Calculated properties

* Li₃Sc₃Ag₃Al₂Ga [Imm2]: r2SCAN meta-GGA (remark: without LO-TO splitting) highest-frequency Γ mode without LO–TO splitting 398 cm⁻¹
* Sr₂ScAg₃ [P4/mmm]: DFT (PBEsol) average volume per atom 25 A^3/atom
* CsRb₂As [Fm3̄m]: HSE06 hybrid DFT computed bandgap 1.2 eV
* Ba₃Ga₃Ge₂SbO₁₄ [P321]: MACE-MPA-0 (machine-learned potential) second-order elastic constant C44 48.92 GPa, VRH Poisson's ratio 0.299, longitudinal sound velocity vl (polycrystalline) 5.192 km s⁻¹, vt (polycrystal) 2.780 km s⁻¹, Debye temperature ΘD from the average sound velocity 372.8 K
* CdInAsS [R3m], +0.75% uniaxial strain along [0001]: r²SCAN-L average volume per atom 27 A^3/atom
* MgAg2Zn3 [P6/mmm], on the lattice of MgPd2Zn3: r2SCAN meta-GGA near-Fermi-level density of states (DOS, window half-width ≈ 0.2 eV) 0.259 states/eV per atom, intraband plasma frequency ωp (isotropic average) 6.930 eV, ab-plane unscreened plasma frequency 6.369 eV, intraband plasma energy for polarisation parallel to the c axis 7.933 eV, orientation-averaged ρλ product 11.50 10⁻¹⁶ Ω m², product of resistivity and electron mean free path in the ab plane 12.88 10⁻¹⁶ Ω m²
* Ba₄LiZn [P4/mmm]: HSE03+SOC average volume per atom 48 A^3/atom
* LaRhGa₅ [P4/mmm]: PET-OMAD-S (machine-learned potential) E_f -0.6 eV/atom
* CaCdO2 [Pnma]: r2SCAN meta-GGA εs 18
* φ-AgIn₂ [I4/mcm], -1.5% biaxial strain in the (110) plane: r2SCAN meta-GGA average volume per atom 22 A^3/atom [measured: unstrained AgIn2 (I4/mcm): volume 22.17 Å³/atom (diffraction)]
* rock-salt SrO [Fm-3m], +1.2% shear strain between [001] and [110]: DFT (PBEsol) (remark: without LO-TO splitting) highest-frequency Γ mode without LO–TO splitting 206 cm⁻¹ [measured: unstrained SrO (Fm-3m): highest zone-centre phonon 224 cm⁻¹]
* Ba₂Ag₅BiSe₃S₃ [Cm]: rev-vdW-DF2 (remark: doubtful: it includes the strain energy of another functional's geometry) E_mix (ref. Ba₂Ag₅BiS₆ and Ba₂Ag₅BiSe₆, both C2/m) 7.508 meV/atom
* BaSr₂Cu₆Ga₃ [C2/m]: MACE-MPA-0 (machine-learned potential) vt (polycrystal) 2.036 km s⁻¹, Debye temperature ΘD from the average sound velocity 240.5 K
* NaCuHgGeSSe₃ [P1]: SevenNet-0 (machine-learned potential) E_f -0.4 eV/atom
* CsCl-type RhIn, -2% biaxial strain in the (001) plane: r2SCAN meta-GGA average volume per atom 16 A^3/atom [measured: unstrained RhIn (Pm-3m): volume 16.32 Å³/atom (diffraction)]
* GeNb₃C₃Sn [Pmm2], +1% biaxial strain in the (001) plane: r²SCAN+rVV10 softest optical mode frequency at q = 0 (negative if unstable) 42.37 cm⁻¹
* K4SiGeSb4 [I222]: SevenNet-0 (machine-learned potential) incompressibility 12 GPa
* RbGeAs [P3m1]: PET-OMat-S (machine-learned potential) softest optical mode frequency at q = 0 (negative if unstable) 65.51 cm⁻¹
* TaSi2 [Cmcm]: DFT (PBEsol) near-Fermi-level density of states (DOS, window half-width ≈ 0.2 eV) 0.425 states/eV per atom
* VWRhPt [Pmmm]: DFT (PBEsol) near-Fermi-level density of states (DOS, window half-width ≈ 0.2 eV) 0.542 states/eV per atom, average electron speed at the Fermi level 5.853 10⁵ m/s, Hill shear modulus 165.3 GPa, Hill Young's modulus EH 418.6 GPa, intraband plasma frequency ωp (isotropic average) 6.194 eV, orientation-averaged ρλ product 8.392 10⁻¹⁶ Ω m²
* Heusler FeCo₂Ge [Fm3̄m], -1.2% uniaxial strain along [110]: LAK near-Fermi-level density of states (DOS, window half-width ≈ 0.2 eV) 0.145 states/eV per atom, spin polarization ratio near the Fermi energy 99.61 %, largest on-site spin moment 3.128 μB
* Ca₂Rh₃Cd [R3̄m]: DFT (PBEsol) softest optical mode frequency at q = 0 (negative if unstable) 67.67 cm⁻¹
* Mg₄TaVAs₆ [Cm]: revM11 computed minimum direct energy gap 5.484 eV
* ordered In₀.₄Al₀.₆As [I4̄m2], at 3 GPa: HSE06 hybrid DFT computed bandgap 1.9 eV